Simulation summary

Al₂WTi₃C₂ (P3m1, #156) was studied in DFT (r2SCAN), where its frequency of the lowest Γ-point optical mode (negative values denote imaginary frequencies) equals 87.95 1/cm. Within DFT (r2SCAN), AuAg2In (P-6m2) is found to have a product of resistivity and electron mean free path along the c direction of 12.41 10⁻¹⁶ Ω m², a Poisson's ratio (Hill) of 0.390, a polycrystalline P-wave velocity of 3.192 km s⁻¹, an isotropic aggregate V_S of 1.355 km s⁻¹ and a Debye temperature derived from elastic moduli of 171.3 K. Within DFT (PBEsol), SnKP (P6₃/mmc, #194) is found to have a calculated E_g of 0.0 eV. Within DFT (PBEsol), BeZnS2 (P3m1) is found to have an atomic volume of 17 Å^3/atom. Within PET-OMAD-S (machine-learned potential), Ge₅Sn (I4̄m2, #119) is found to have an elastic stiffness c44 of 38.07 GPa, a Poisson's ratio (Hill) of 0.272, a hardness (Vickers, empirical estimate) of 4.684 GPa, a polycrystalline P-wave velocity of 4.281 km s⁻¹, an isotropic aggregate V_S of 2.395 km s⁻¹ and a Debye temperature derived from elastic moduli of 272.7 K. hexagonal close-packed titanium (at 12 GPa) was studied in PET-MAD-S 1.6 (machine-learned potential) (remark: without LO-TO splitting), where its highest phonon wavenumber at q = 0 (without LO–TO splitting) equals 265 1/cm. LiNaSe (F4̄3m, #216) was studied in hybrid DFT (HSE06) (remark: doubtful: it includes the strain energy of another functional's geometry), where its ΔH_mix relative to Li₂Se (Fm3̄m) and Na₂Se (Fm3̄m) equals 64.28 meV/atom. SnBa (Cmcm, #63) was studied in DFT (PBEsol), where its atomic volume equals 38 Å^3/atom. As measured, SnBa (Cmcm) has a volume of 38.53 Å³/atom (diffraction). AlScN₂ (R3̄m, #166) was studied in vdW-DF-cx (remark: doubtful: it includes the strain energy of another functional's geometry), where its formation enthalpy equals -1.9 eV/atom. BaTiF6 (R-3m) (on the lattice of BaGeF6) was studied in PET-OMAD-S (machine-learned potential), where its compression modulus equals 63 GPa. rock-salt AgCl (Fm-3m) was studied in DFT (PBEsol), where its length of lattice vector a equals 5.445 angstrom, its density ρ equals 5.898 g/cc, its mean distance to the closest neighbouring atom equals 2.722 angstrom and its average nearest-neighbor distance around Cl (CN = 6) equals 2.722 angstrom. In the lab, it shows a = 5.55 Å (cubic) and a density of 5.6 g/cm³ (cerargyrite). MoTaCN (P3m1, #156) was studied in DFT (PBEsol) (remark: doubtful), where its directionally averaged bare plasma frequency equals 3.506 eV and its intraband plasma energy for polarisation parallel to the basal plane equals 3.587 eV. wurtzite gallium nitride (-1% [0001] uniaxial strain) was studied in HSE06@PBE, where its calculated E_g equals 3.3 eV. Measurements on unstrained GaN (2H, P63mc) find a band gap of 3.4 eV. Heusler SnNi₂Lu was studied in vdW-DF-cx, where its atomic volume equals 16 Å^3/atom. When SnNi2Lu (Fm-3m) is measured, the volume is 15.97 Å³/atom (diffraction). Al₂CoRu (P4/mmm, #123) was studied in PET-OMAD-S (machine-learned potential), where its Hill shear modulus equals 110.9 GPa, its Hill Young's modulus E_H equals 278.7 GPa, its elastic stiffness c11 equals 304.7 GPa, its elastic stiffness c12 equals 129.6 GPa, its elastic stiffness c13 equals 132.6 GPa and its elastic stiffness c33 equals 316.4 GPa. InAlP2 (P-4m2) was studied in hybrid DFT (HSE06), where its calculated E_g equals 2.3 eV. In experiments on Al0.5In0.5P (alloy, F-43m), the smallest direct gap is 2.69 eV (film, 5 K). Within DFT (PBEsol), NbC2 (P6/mmm) is found to have a calculated E_g of 0.0 eV. Within DFT (r2SCAN), wurtzite zinc oxide (biaxially strained by +1% in the (0001) plane) is found to have a harmonic mean of the directional hole effective masses of 0.552 m_0, an E_strained − E_unstrained of 1.743 meV/atom and a half-trace of the in-plane stress tensor (compression negative) of 2.295 GPa. Measurements on unstrained ZnO (wurtzite, P63mc) find a hole mass of 0.59 m_e. TiIrCoAl (P4mm) was studied in LDA (VWN), where its density of states within about 0.2 eV of the Fermi energy equals 0.875 states/eV per atom, its Fermi-surface average of v_F equals 2.385 10⁵ m/s and its maximum site-projected spin moment equals 0.000 μ_B. ZnMgO₂ (P6̄m2, #187) (+2% [11̄00] uniaxial strain) was studied in PBEsol on HSE06 bands + SOC, where its one-third of the trace of the electron mobility tensor at 300 K equals 236.8 cm²/Vs, its μ_e along the stress axis at 300 K equals 250.1 cm²/Vs and its mean electron mobility transverse to the applied stress at 300 K equals 230.1 cm²/Vs. Within PBEsol on HSE06 bands + SOC, diamond-cubic germanium is found to have a one-third of the trace of the electron mobility tensor at 300 K of 3272 cm²/Vs, an average in-plane electron mobility at 300 K (strain plane) of 3272 cm²/Vs, a μ_e,⊥(300 K) along the strain-plane normal of 3272 cm²/Vs, an orientation-averaged mobility of holes at 300 K of 1832 cm²/Vs, a mean mobility of holes parallel to the strained plane at 300 K of 1832 cm²/Vs and an out-of-plane hole mobility at 300 K (normal to the strain plane) of 1832 cm²/Vs. In experiments on it, the electron mobility is 3900 cm²/(V s) (low field) and the hole mobility is 1900 cm²/(V s) (295 K). Within DFT (r2SCAN), B2 CoAl (Pm-3m) (-0.5% biaxial strain in the (001) plane) is found to have an atomic volume of 11 Å^3/atom. Ru₂YSi₂ (I4/mmm, #139) was studied in DFT (PBEsol), where its atomic volume equals 16 Å^3/atom. Within DFT (PBEsol), CuAu-ordered AlGaN₂ (P4̄m2, #115) (remark: doubtful) is found to have a phonon thermal conductivity along the c-axis at 300 K of 106.9 W/(m K).